Ca$_{5}$Te$_{3}$ [#139], compare: mixture by RPBE → volume in RPBE 38.40 Å³ per atom, formation energy in RPBE -1.132 eV per atom, largest moment on an atom in RPBE 0.00 μB
La5Ag2Sb [I4/mcm], compare: mixture by RPBE → volume in RPBE 32.40 Å³ per atom, formation energy in RPBE -0.434 eV per atom, largest moment on an atom in RPBE 0.00 μB
Ta$_{3}$WSe$_{8}$ [#8], compare: mixture by RPBE → volume in RPBE 29.76 Å³ per atom, formation energy in RPBE -0.701 eV per atom, largest moment on an atom in RPBE 0.21 μB
TaRu$_{3}$C [#221], compare: mixture by RPBE → volume in RPBE 13.44 Å³ per atom, formation energy in RPBE -0.069 eV per atom
RhTe$_{2}$ [#205], compare: structure by RPBE → volume in RPBE 23.72 Å³ per atom, formation energy in RPBE -0.336 eV per atom [measured: volume 22.27 Å³/atom (diffraction)]
ScInTe$_{2}$ [#166], compare: mixture by RPBE → volume in RPBE 32.70 Å³ per atom, formation energy in RPBE -0.854 eV per atom
Fe2P-type Pt2Ge [P-62m], compare: structure by RPBE → volume in RPBE 16.16 Å³ per atom, formation energy in RPBE -0.339 eV per atom
CaTaN$_{2}$ [#227], compare: mixture by RPBE → volume in RPBE 12.41 Å³ per atom, formation energy in RPBE -1.008 eV per atom [measured: CaTaN2 (R-3m): formation enthalpy -643.7 kJ/mol (powder, high-temperature oxide melt drop solution calorimetry)]
Zr2TiVN4 [R-3m], compare: mixture by RPBE → volume in RPBE 10.96 Å³ per atom, formation energy in RPBE -1.310 eV per atom, largest moment on an atom in RPBE 1.28 μB
B1 HfN, compare: structure by RPBE → volume in RPBE 11.96 Å³ per atom, formation energy in RPBE -1.464 eV per atom [measured: volume 11.53 Å³/atom (diffraction), formation enthalpy -88.2 kcal/mol (B1, 298 K)]
Mg$_{2}$SnTe$_{4}$ [#82], compare: mixture by RPBE → volume in RPBE 38.31 Å³ per atom, formation energy in RPBE -0.547 eV per atom
Sc$_{9}$V$_{6}$C$_{14}$ [#12], compare: mixture by RPBE → volume in RPBE 11.76 Å³ per atom, formation energy in RPBE -0.477 eV per atom
AuInTe$_{2}$ [#122], compare: mixture by RPBE → volume in RPBE 35.83 Å³ per atom, formation energy in RPBE -0.268 eV per atom
SrB$_{12}$O$_{19}$ [#31], compare: mixture by RPBE → volume in RPBE 8.23 Å³ per atom, formation energy in RPBE -2.250 eV per atom
Ba$_{3}$Cu$_{4}$Si$_{2}$ [#65], compare: mixture by RPBE → volume in RPBE 26.64 Å³ per atom, formation energy in RPBE -0.155 eV per atom
Cs$_{2}$Ba$_{25}$Ti$_{2}$O$_{28}$ [#99], compare: mixture by RPBE → volume in RPBE 27.01 Å³ per atom, formation energy in RPBE -2.323 eV per atom